According to LDA, 1T-NbTe2 has a mean density of states in a window of roughly ±0.2 eV centred on EF of 0.686 states/eV per atom and an average vF of 4.262 10⁵ m/s.

According to r²SCAN, MgTiRu2 (P4/mmm, tetragonal) (on the lattice of MgVRu2) has a mean density of states in a window of roughly ±0.2 eV centred on EF of 0.864 states/eV per atom, an average vF of 4.222 10⁵ m/s, a direction-averaged Drude plasma frequency of 6.380 eV, an in-plane Drude plasma frequency of 6.493 eV, an ωp ∥ c of 6.148 eV and a direction-averaged ρλ of 6.898 10⁻¹⁶ Ω m².

According to LDA, NiPSe3 (C2/m, monoclinic) (+3.6% biaxial strain in the (001) plane) (remark: not the ground state) has a mean density of states in a window of roughly ±0.2 eV centred on EF of 0.726 states/eV per atom, a spin polarisation near the Fermi level of 3.98 % and a maximum spin magnetic moment on a single atom of 0.752 μB.

According to WC, Si2N2O (Cmc21) (+1.6% biaxial strain in the (100) plane, other dimensions held) has a calculated minimum direct band gap of 4.958 eV.

At the PET-OMAD-S (machine-learned potential) level, SrMg2Zr3N6 (C2/m) shows a B0 of 164 GPa.

In experiments on BaO (Fm-3m), the smallest direct gap is 3.98 eV (NaCl type, single crystal, 2 K, direct gap at X point). According to MVS, rock-salt BaO has a calculated minimum direct band gap of 2.500 eV.

In experiments on InVO4 (Cmcm), the highest zone-centre phonon is 918 cm⁻¹ (Raman). At the r²SCAN level, orthorhombic InVO4 (remark: without LO-TO splitting) shows a highest optical phonon frequency at Γ of 949 cm^-1.

According to r2SCAN+rVV10, KYIn2I3Cl3 (P1, triclinic) has a formation energy per atom of -1.67 eV per atom.